DFT results

Ni$_{2}$Al$_{2}$Ge (P$\bar{3}$m1, No. 164) by r2SCAN -> cell volume per atom 13.5 Å^3/atom
A15 triniobium germanide by r2SCAN -> cell volume per atom 17.0 Å^3/atom; vs measured: volume = 17.25 Å³/atom (diffraction)
Cs$_{2}$KSb (F$\bar{4}$3m, No. 216) by r²SCAN+rVV10 -> cell volume per atom 43.2 Å^3/atom
Sc$_{2}$CoCu (P4/mmm, No. 123) by r²SCAN+rVV10 -> cell volume per atom 16.1 Å^3/atom
β-scandium(III) iodate by BEEF-vdW -> cell volume per atom 17.5 Å^3/atom; vs measured: Sc(IO3)3 (R-3): volume = 14.67 Å³/atom (diffraction)
Hg$_{4}$Te$_{3}$Se (P$\bar{4}$3m, No. 215) by r²SCAN+rVV10 -> cell volume per atom 33.3 Å^3/atom
SrCdBiH (R$\bar{3}$m, No. 166) by PBEsol -> cell volume per atom 25.3 Å^3/atom
SrLaCrS$_{4}$ (I4mm, No. 107) by r²SCAN+rVV10 -> cell volume per atom 22.2 Å^3/atom
K6PdTe2 (Immm) by r²SCAN+rVV10 -> cell volume per atom 42.4 Å^3/atom
AcTeSe (P2$_{1}$/c, No. 14) by r2SCAN -> cell volume per atom 31.7 Å^3/atom
N$_{3}$O$_{5}$F (P1, No. 1) by r²SCAN+D4 -> cell volume per atom 13.4 Å^3/atom
SrCu$_{2}$O$_{3}$ (Pmmm, No. 47) by r2SCAN -> cell volume per atom 13.1 Å^3/atom
NaCuSe (P6$_{3}$/mmc, No. 194) by HSE06 -> cell volume per atom 20.3 Å^3/atom; vs measured: NaCuSe (P4/nmm): volume = 19.11 Å³/atom (diffraction)
In$_{2}$AlAsSe$_{3}$ (P3m1, No. 156) by HSE06+D3 -> cell volume per atom 24.9 Å^3/atom
In$_{2}$HSe$_{3}$Cl (Cm, No. 8) by r²SCAN+rVV10 -> cell volume per atom 27.3 Å^3/atom
TiFeH2 (Cmmm) by r2SCAN -> cell volume per atom 7.7 Å^3/atom; vs measured: TiFeH2 (P2/m): volume = 7.78 Å³/atom (diffraction)